hexagonal MoS2Se2W (P-6m2, #187), biaxially strained by +1.2% in the (0001) plane by GFN1-xTB (tight binding) (remark: doubtful: it relaxed to a cell whose proportions differ from the given one's by over 8%) -> mean atomic volume 18.6 Å³ per atom
Ga5AlN6 (Cm), at 2.5 GPa by BLYP+D3(BJ) -> mean atomic volume 11.4 Å³ per atom
tetragonal sodium rhenate(VII) (I41/a, #88) by PBEsol+U -> mean atomic volume 13.6 Å³ per atom
orthorhombic CuF3Li2 (Immm, #71), under 4.5 GPa pressure by r²SCAN+D3(BJ) -> mean atomic volume 8.7 Å³ per atom
rhombohedral As2Cu3K3 (R-3m, #166), biaxially strained by -1.5% in the (0001) plane by r2SCAN -> mean atomic volume 24.0 Å³ per atom
hexagonal zinc telluride (P6422, #181) by r2SCAN -> mean atomic volume 25.7 Å³ per atom; vs measured: ZnTe (F-43m): volume = 28.22 Å³/atom (diffraction)
trigonal Ge2MgO5Zr (P3m1, #156), biaxially strained by -0.75% in the (0001) plane by rVV10 -> mean atomic volume 15.3 Å³ per atom
tetragonal niobium(IV) oxide (I41/a, #88) by PBE -> mean atomic volume 11.9 Å³ per atom
rhombohedral CGeSn2 (R3m, #160) by PBEsol -> mean atomic volume 21.8 Å³ per atom
hexagonal scandium(III) nitride (P63/mmc, #194), biaxially strained by -1.5% in the (0001) plane by optB88-vdW -> mean atomic volume 13.2 Å³ per atom; vs measured: unstrained ScN (Fm-3m): volume = 11.46 Å³/atom (diffraction)
zinc-blende indium mononitride by r2SCAN -> mean atomic volume 15.7 Å³ per atom; vs measured: InN (P63mc): volume = 15.39 Å³/atom (diffraction)
gamma-Si3N4 (Fd-3m) by PBEsol -> mean atomic volume 8.4 Å³ per atom; vs measured: Si3N4 (P63/m): volume = 10.40 Å³/atom (295 K, diffraction)
WMo2VS8 (Imm2) by GFN1-xTB (tight binding) (remark: doubtful: it relaxed to a cell whose proportions differ from the given one's by over 8%) -> mean atomic volume 16.9 Å³ per atom
monoclinic ordered Al0.5Ga0.5As (Pm, #6) by LDA -> mean atomic volume 22.3 Å³ per atom
tetragonal O5TaV (I4mm, #107) by PBEsol -> mean atomic volume 17.0 Å³ per atom; vs measured: O5TaV (Pnma): volume = 16.19 Å³/atom (diffraction)
cubic CO4Si (F-43m, #216) by PBEsol+U -> mean atomic volume 13.4 Å³ per atom
tetragonal Fe2MnNi7Pd2 (P4mm, #99), biaxially strained by -1% in the (001) plane by PBEsol -> mean atomic volume 11.4 Å³ per atom
Ga3AlN3P (Cm), -2% uniaxial strain along [001] by PET-MAD-S 1.6 (machine-learned potential) -> mean atomic volume 13.0 Å³ per atom
rhombohedral CdS2Sn (R3m, #160), -0.75% [1-100] uniaxial strain by r²SCAN+rVV10 -> mean atomic volume 27.0 Å³ per atom
monoclinic titanium orthosilicate (P2/c, #13), under 4 GPa pressure by PBEsol -> mean atomic volume 9.7 Å³ per atom
orthorhombic ordered Sn0.5Ge0.5S (Pmn21, #31) by LDA -> mean atomic volume 21.0 Å³ per atom
CdZnS2 (P3m1), P3m1 order with 25% unlike pairs by SevenNet-0 (machine-learned potential) -> mean atomic volume 23.2 Å³ per atom
zinc-blende gallium bismide by RPBE -> mean atomic volume 35.5 Å³ per atom
monoclinic caesium tetrachloromercurate (P21, #4), biaxially strained by +0.8% in the (010) plane by PBEsol+D3(BJ) (remark: doubtful: it relaxed to a cell whose proportions differ from the given one's by over 8%) -> mean atomic volume 31.8 Å³ per atom; vs measured: unstrained Cs2HgCl4 (Pnma): volume = 35.76 Å³/atom (295 K, diffraction)